Simulation summary

Calculations on hcp scandium in P63/mmc (pressurized to 6 GPa) with DFT (PBEsol) yield a Debye temperature derived from elastic moduli of 404.6 K. Experiment gives Sc (hcp, P63/mmc) at ambient pressure a Debye temperature of 360 K.
Calculations on W3Ni in Pm-3m with DFT (r2SCAN) yield a Debye temperature derived from elastic moduli of 299.2 K.
With DFT (PBEsol), we obtain for B2 RuGa in Pm-3m a Debye temperature derived from elastic moduli of 437.3 K.
Calculations on trigonal YScGaN3 in P3m1 with DFT (PBEsol) yield a Debye temperature derived from elastic moduli of 548.4 K.
Calculations on hexagonal zinc telluride in P63mc (pressurized to 1.5 GPa) with DFT (PBEsol) yield a Debye temperature derived from elastic moduli of 222.6 K. In experiments on ZnTe (phase not stated) at ambient pressure, the Debye temperature is 220 K (calorimetric, T to 0 limit, from fit to heat capacity data).
With DFT (PBEsol), we obtain for tetragonal InGaN2 in P-4m2 a Debye temperature derived from elastic moduli of 468.5 K.
Calculations on tetragonal CoNiSn2 in P4/mmm with DFT (r2SCAN) yield a Debye temperature derived from elastic moduli of 173.7 K.
With vdW-DF-C09, we obtain for tetragonal AlPSe4 in I-4 a Debye temperature derived from elastic moduli of 227.9 K.
Calculations on chalcopyrite LiGaTe2 in I-42d (at 0.5 GPa) with DFT (PBEsol) yield a Debye temperature derived from elastic moduli of 174.6 K.
Calculations on niggliite (PtSn) (pressurized to 2 GPa) with DFT (PBEsol) yield a Debye temperature derived from elastic moduli of 237.4 K.
Calculations on NiAs-type PtSb in P63/mmc with DFT (r2SCAN) yield a Debye temperature derived from elastic moduli of 202.1 K.
With DFT (PBEsol), we obtain for rhombohedral ZrNbSi2 in R-3m a Debye temperature derived from elastic moduli of 408.5 K.
With DFT (PBEsol), we obtain for MoTaC2 in R3m a Debye temperature derived from elastic moduli of 325.3 K.
Calculations on NbMoCN in P3m1 with DFT (r2SCAN) yield a Debye temperature derived from elastic moduli of 731.4 K.
Calculations on B2 YAu in Pm-3m with PET-OMAD-S (machine-learned potential) yield a Debye temperature derived from elastic moduli of 213.3 K.
Calculations on hexagonal TaMoN2 in P-6m2 with DFT (PBEsol) yield a Debye temperature derived from elastic moduli of 610.7 K.
Calculations on rhombohedral aluminium carbide (pressurized to 20 GPa) with DFT (PBEsol) yield a Debye temperature derived from elastic moduli of 952.4 K.
Calculations on rhombohedral HfNbSi2 in R-3m with DFT (PBEsol) yield a Debye temperature derived from elastic moduli of 349.6 K.
Calculations on wurtzite indium(III) phosphide with DFT (PBEsol) yield a Debye temperature derived from elastic moduli of 292.7 K. In the lab, InP (zincblende, F-43m) shows a Debye temperature of 420 K (273 K, calorimetric).
Calculations on PdCuSn2 in P-3m1 with DFT (PBEsol) yield a Debye temperature derived from elastic moduli of 248.6 K.
With DFT (PBEsol), we obtain for tetragonal NbCo2Ga in P4/mmm a Debye temperature derived from elastic moduli of 448.2 K.
With DFT (PBE), we obtain for rhombohedral InBP2 in R3m a Debye temperature derived from elastic moduli of 398.7 K.
With DFT (r2SCAN), we obtain for cubic CoCuAl2 in Fm-3m a Debye temperature derived from elastic moduli of 509.5 K.
Calculations on hexagonal RuAu in P-6m2 with DFT (PBEsol) yield a Debye temperature derived from elastic moduli of 268.4 K.
With DFT (PBEsol), we obtain for orthorhombic cadmium sulphide in Cmc21 a Debye temperature derived from elastic moduli of 217.5 K. When CdS (hexagonal, P63mc) is measured, the Debye temperature is 215 K.
Calculations on cubic cobalt monogermanide in Pm-3m with DFT-LDA yield a Debye temperature derived from elastic moduli of 275.5 K. As measured, CoGe (P213) has a Debye temperature of 403 K (calorimetric, T^3 term of the low-temperature heat capacity).
Calculations on Pb3CdS4 in R-3m with DFT (PBEsol) yield a Debye temperature derived from elastic moduli of 219.1 K.
Calculations on NiAs-type platinum monobismuthide with DFT (PBEsol) yield a Debye temperature derived from elastic moduli of 177.5 K. As measured, PtBi (P63/mmc) has a Debye temperature of 158 K (from the low-temperature heat capacity, on a single crystal).
Calculations on fluorite-type PtGa2 in Fm-3m with DFT (PBEsol) yield a Debye temperature derived from elastic moduli of 190.5 K.
Calculations on tetragonal ZrHfCN in P4/mmm with DFT (PBEsol) yield a Debye temperature derived from elastic moduli of 625.0 K.
Calculations on D022 titanium trialuminide in I4/mmm (pressurized to 3 GPa) with DFT (PBEsol) yield a Debye temperature derived from elastic moduli of 700.8 K. When TiAl3 (I4/mmm) at ambient pressure is measured, the Debye temperature is 681 K (single crystal, 295 K, from elastic constants, ultrasonic velocities).
With DFT (PBE), we obtain for α-titanium a Debye temperature derived from elastic moduli of 404.7 K. As measured, Ti (P63/mmc) has a Debye temperature of 420 K (hcp, determined near 4 K).